Calculated properties

orthorhombic Mo2WSn6 in C222, #21 by HSE06@PBE => calculated Eg 0.6 eV
monoclinic ZnPS3 in C2/m, #12, ultrathin sheet, 2 layers by HSE06@PBE => calculated smallest valence-to-conduction band gap at the same k-point 3.576 eV
low cristobalite (SiO2) by DFT-PBE => V/N 14 A^3/atom; vs measured: volume = 14.27 Å³/atom (296 K, diffraction)
orthorhombic PtPd5Si3 in Amm2, #38 by DFT-PBEsol => lowest optical phonon frequency at Γ (imaginary shown as negative) 50.85 cm⁻¹
trigonal ScInGaN3 (11-20) in P3m1, #156, 6.3 Å film by RPBE (remark: doubtful: the gap is so narrow that the bands may be crossed or inverted) => calculated smallest valence-to-conduction band gap at the same k-point 0.072 eV
rhombohedral Al4As3Sb (11-20) in R3m, #160, 6.2 Å film by DFT-PBE => CBM depth below vacuum 5.0 eV
orthorhombic Cd2ZnSeTe2 in Imm2, #44 by PET-OMat-S (machine-learned potential) => bulk modulus B 40 GPa
D022 VPd3, W_V, 20% W by DFT-PBEsol => N(E) within ~0.4 eV of EF 0.823 states/eV per atom, spin polarization near the Fermi level 22.36 %, cell spin magnetic moment 2.357 Bohr magnetons, largest on-site spin moment 0.589 Bohr magnetons
Al in Fm-3m, Zn substituting for Al, 1 in 27 by DFT-PBE (remark: doubtful: it includes the strain energy of another functional's geometry) => substitution energy E_sub 0.0 eV
alpha-Pt2Si (100), 11.8 Å film by DFT-PBE (remark: doubtful: it includes the strain energy of another functional's geometry) => surface energy 1.5 J/m^2
trigonal InGa3S4 in P3m1, #156, Zn_Ga (site 2 of 3), 1 in 12 by PBE+D3(BJ) => cell length a 3.672 angstrom, lattice constant c 15.42 angstrom, avg. dopant–NN distance (4 neighbors) 2.363 angstrom, change in cell volume per atom -0.878 %
rhombohedral Au5Sb in R32, #155, N_i^{×}, 24-atom cell by DFT-PBEsol => largest displacement magnitude among host-lattice atoms 0.359 angstrom
Ga3PAs2 in Imm2, (100) surface, 5.9 Å film by HSE06@PBE => CBM depth below vacuum 4.7 eV
tetragonal SrAl4 in I4/mmm, #139, V_Sr^{×}, 45-atom cell, Al-rich by DFT-r2SCAN (remark: doubtful) => defect formation enthalpy ΔHf 1.6 eV
Bi3SbSe2Te4, ultrathin sheet by LAK (remark: doubtful) => ionization energy 5.3 eV
orthorhombic Ta2O5 (110) in Cmmm, #65, 7.3 Å film by RPBE => ionization energy 6.5 eV